ScSbSeTe<sub>2</sub>, neutral tellurium on the antimony site in a sheet, cell size N<sub>atoms</sub> = 35 by HSEsol (remark: doubtful) -> ionisation energy 5.33 eV
Al<sub>4</sub>AsPSb<sub>2</sub> (space group Pm) by DFT (PBE) -> conduction-band effective mass 0.33 m_0
Mn<sub>2</sub>SiGe (space group P2<sub>1</sub>) by DFT (PBEsol) -> magnetic moment 0.49 μ_B/atom; vs expt.: MnSi0.5Ge0.5 (alloy, B20 cubic chiral, P213): saturation moment per atom = 0.5 μB (high-field magnetization)
cotunnite-type SrH<sub>2</sub> (space group Pnma), neutral lithium in an interstitial position, cell size N<sub>atoms</sub> = 24 by DFT (r2SCAN) (remark: doubtful: the moment doesn't fit the electron count, so bands are partly filled on this k-mesh) -> net spin magnetisation per cell 0.751 μB, largest single-site spin moment (m<sub>max</sub>) 0.042 μB